DFT results

Calculations on CoPtCu in P3m1 with SevenNet-l3i5 (machine-learned potential) yield an elastic stiffness c44 of 55.58 GPa, a VRH Poisson's ratio of 0.378, a polycrystalline P-wave velocity of 5.064 km s⁻¹, a S-wave velocity of the polycrystalline material of 2.243 km s⁻¹ and a Debye temperature (elastic) of 321.9 K. Calculations on GaAlNP in P3m1 with PET-OMat-S (machine-learned potential) yield an elastic stiffness c44 of 51.13 GPa, a VRH Poisson's ratio of 0.269, an empirically predicted hardness HV of 9.100 GPa, a polycrystalline P-wave velocity of 7.074 km s⁻¹, a S-wave velocity of the polycrystalline material of 3.977 km s⁻¹ and a Debye temperature (elastic) of 529.1 K. Calculations on BaSrNbTiO₆ in P4/nmm with MACE-MPA-0 (machine-learned potential) yield an elastic stiffness c44 of 80.32 GPa and a highest zone-center phonon frequency of the computed cell of 704.6 cm-1. With bond-order (force field), we obtain for ordered CdSe₀.₈Te₀.₂ in I4̄m2 an elastic stiffness c44 of 24.22 GPa. Calculations on ordered Ga₀.₅In₀.₅Sb in P3m1 with SevenNet-0+D3(BJ) (machine-learned potential) yield an elastic stiffness c44 of 12.43 GPa, a VRH Poisson's ratio of 0.365 and an empirically predicted hardness HV of 1.888 GPa. Calculations on Pb₃GeSn₂ in P3m1 with PET-OMat-S (machine-learned potential) yield an elastic stiffness c44 of 10.78 GPa and a highest zone-center phonon frequency of the computed cell of 183.5 cm-1. With CHGNet 0.3.0 (machine-learned potential), we obtain for chalcopyrite LiInTe₂ an elastic stiffness c44 of 2.37 GPa, a VRH Poisson's ratio of 0.472, a polycrystalline P-wave velocity of 2.718 km s⁻¹, a S-wave velocity of the polycrystalline material of 0.625 km s⁻¹ and a Debye temperature (elastic) of 65.70 K. With LDA, we obtain for Ag₂HgSiTe₄ in I4̄2m (remark: doubtful) an elastic stiffness c44 of 23.56 GPa, a VRH Poisson's ratio of 0.369, a polycrystalline P-wave velocity of 3.354 km s⁻¹, a S-wave velocity of the polycrystalline material of 1.526 km s⁻¹ and a Debye temperature (elastic) of 165.9 K. Calculations on ordered InGa₀.₅Al₀.₅O₃ in R3 with SevenNet-0 (machine-learned potential) yield an elastic stiffness c44 of 57.45 GPa, a highest zone-center phonon frequency of the computed cell of 626.2 cm-1, a ΔE_mix vs. R3 Ga₃AlO₆ and R3 In₃AlO₆ of 12.82 meV/atom, a VRH Poisson's ratio of 0.310, a polycrystalline P-wave velocity of 6.237 km s⁻¹ and a S-wave velocity of the polycrystalline material of 3.272 km s⁻¹. Calculations on Te₃MoO₁₂ in P4/mmm with MACE-MPA-0 (machine-learned potential) yield an elastic stiffness c44 of 56.55 GPa, a highest zone-center phonon frequency of the computed cell of 841.7 cm-1, a VRH Poisson's ratio of 0.235, a polycrystalline P-wave velocity of 7.539 km s⁻¹, a S-wave velocity of the polycrystalline material of 4.440 km s⁻¹ and a Debye temperature (elastic) of 608.2 K. With PET-OMat-S+D3(BJ) (machine-learned potential), we obtain for LiGaS₂ in R3m an elastic stiffness c44 of 11.96 GPa. With GGA-PBE, we obtain for InGa₂As₂Sb in P3m1 an elastic stiffness c44 of 24.64 GPa, a VRH Poisson's ratio of 0.255, an empirically predicted hardness HV of 4.255 GPa, a polycrystalline P-wave velocity of 4.051 km s⁻¹, a S-wave velocity of the polycrystalline material of 2.323 km s⁻¹ and a Debye temperature (elastic) of 253.4 K. Calculations on Sc6VTe2 in P-62m with PET-MAD-S 1.6 (machine-learned potential) yield an elastic stiffness c44 of 50.94 GPa, a highest zone-center phonon frequency of the computed cell of 289.3 cm-1, a VRH Poisson's ratio of 0.262, a polycrystalline P-wave velocity of 4.695 km s⁻¹, a S-wave velocity of the polycrystalline material of 2.665 km s⁻¹ and a Debye temperature (elastic) of 311.9 K. With GGA-PBEsol, we obtain for BeFeNiSi in F4̄3m an elastic stiffness c44 of 161.2 GPa, a VRH Poisson's ratio of 0.283, a polycrystalline P-wave velocity of 7.696 km s⁻¹, a S-wave velocity of the polycrystalline material of 4.234 km s⁻¹ and a Debye temperature (elastic) of 661.9 K. With MACE-MPA-0 (machine-learned potential), we obtain for Ta2N in P-31m an elastic stiffness c44 of 106.4 GPa. Calculations on Nb₂Mn in P3̄m1 with SevenNet-0 (machine-learned potential) yield an elastic stiffness c44 of 31.53 GPa, a VRH Poisson's ratio of 0.414, a polycrystalline P-wave velocity of 4.775 km s⁻¹, a S-wave velocity of the polycrystalline material of 1.825 km s⁻¹ and a Debye temperature (elastic) of 243.6 K. With PET-OMat-S (machine-learned potential), we obtain for ordered In₀.₄Ga₀.₂Al₀.₄As in R3m an elastic stiffness c44 of 28.09 GPa. With SevenNet-0 (machine-learned potential), we obtain for WGeSi in I4mm an elastic stiffness c44 of 48.11 GPa. Calculations on MoSiC₂ in P3m1 with SevenNet-0 (machine-learned potential) yield an elastic stiffness c44 of 29.79 GPa and a VRH Poisson's ratio of 0.384. Calculations on ordered Cs₀.₂₅K₀.₅Na₀.₂₅ in P4/mmm with MACE-MPA-0 (machine-learned potential) yield an elastic stiffness c44 of 1.54 GPa, a highest zone-center phonon frequency of the computed cell of 76.77 cm-1 and a ΔE_mix vs. P4/mmm CsK₃ and P4/mmm CsNa₃ of 6.244 meV/atom. With MACE-MPA-0+D3(BJ) (machine-learned potential), we obtain for ordered Mg₀.₅Cd₀.₂₅Zn₀.₂₅O in R3m an elastic stiffness c44 of 68.19 GPa, a VRH Poisson's ratio of 0.293, a polycrystalline P-wave velocity of 6.756 km s⁻¹, a S-wave velocity of the polycrystalline material of 3.653 km s⁻¹ and a Debye temperature (elastic) of 555.3 K. With SevenNet-l3i5+D3(BJ) (machine-learned potential), we obtain for Sr₂NF in R3̄m an elastic stiffness c44 of 31.68 GPa. Calculations on ZrSnGeSiO8 in I-4 with rigid-ion Morse (force field) yield an elastic stiffness c44 of 59.66 GPa, a highest zone-center phonon frequency of the computed cell of 909.4 cm-1 and a ΔE_mix vs. I4̄ Zr₂GeSiO₈ and I4̄ Sn₂GeSiO₈ of 0.407 meV/atom. With MACE-MPA-0+D3(BJ) (machine-learned potential), we obtain for Mg₃SeO₆ in R3̄ an elastic stiffness c44 of 76.74 GPa, a highest zone-center phonon frequency of the computed cell of 711.5 cm-1, a VRH Poisson's ratio of 0.269, a polycrystalline P-wave velocity of 7.825 km s⁻¹, a S-wave velocity of the polycrystalline material of 4.400 km s⁻¹ and a Debye temperature (elastic) of 668.6 K. Experiment gives SrSi2 (P4332) a Debye temperature of 380 K (polycrystal, from elastic constants, quoted from Hashimoto et al.). Calculations on SrSi2 in P-3m1 with PET-OMAD-S (machine-learned potential) yield an elastic stiffness c44 of 46.61 GPa, a VRH Poisson's ratio of 0.261, a polycrystalline P-wave velocity of 5.236 km s⁻¹, a S-wave velocity of the polycrystalline material of 2.978 km s⁻¹ and a Debye temperature (elastic) of 348.7 K. With PET-OMat-S (machine-learned potential), we obtain for ordered InP₀.₈Sb₀.₂ in I4̄m2 an elastic stiffness c44 of 34.12 GPa. With PET-OMat-S (machine-learned potential), we obtain for TaTe4 in P4/mcc an elastic stiffness c44 of 8.44 GPa, a VRH Poisson's ratio of 0.342, a polycrystalline P-wave velocity of 2.421 km s⁻¹, a S-wave velocity of the polycrystalline material of 1.186 km s⁻¹ and a Debye temperature (elastic) of 127.6 K. With MACE-MPA-0 (machine-learned potential), we obtain for ordered GaP₀.₈As₀.₂ in R3m an elastic stiffness c44 of 37.39 GPa. Calculations on ordered Mg₀.₂Zn₀.₈S in R3m with PET-OMat-S (machine-learned potential) yield an elastic stiffness c44 of 24.29 GPa. Calculations on CoCu₂ in P3̄m1 with EAM (force field) yield an elastic stiffness c44 of 46.10 GPa, a VRH Poisson's ratio of 0.316, a polycrystalline P-wave velocity of 4.835 km s⁻¹, a S-wave velocity of the polycrystalline material of 2.506 km s⁻¹ and a Debye temperature (elastic) of 369.0 K. Calculations on TaCo₂Ni in R3̄m with SevenNet-0 (machine-learned potential) yield an elastic stiffness c44 of 48.24 GPa, a highest zone-center phonon frequency of the computed cell of 253.8 cm-1, a VRH Poisson's ratio of 0.401, a polycrystalline P-wave velocity of 5.097 km s⁻¹, a S-wave velocity of the polycrystalline material of 2.077 km s⁻¹ and a Debye temperature (elastic) of 304.8 K. With LDA, we obtain for SnGe3I8 in R-3m an elastic stiffness c44 of 5.70 GPa, a highest zone-center phonon frequency of the computed cell of 175.4 cm-1, a ΔE_mix vs. R3̄m GeI₂ and R3̄m SnI₂ of 6.577 meV/atom and a VRH Poisson's ratio of 0.289.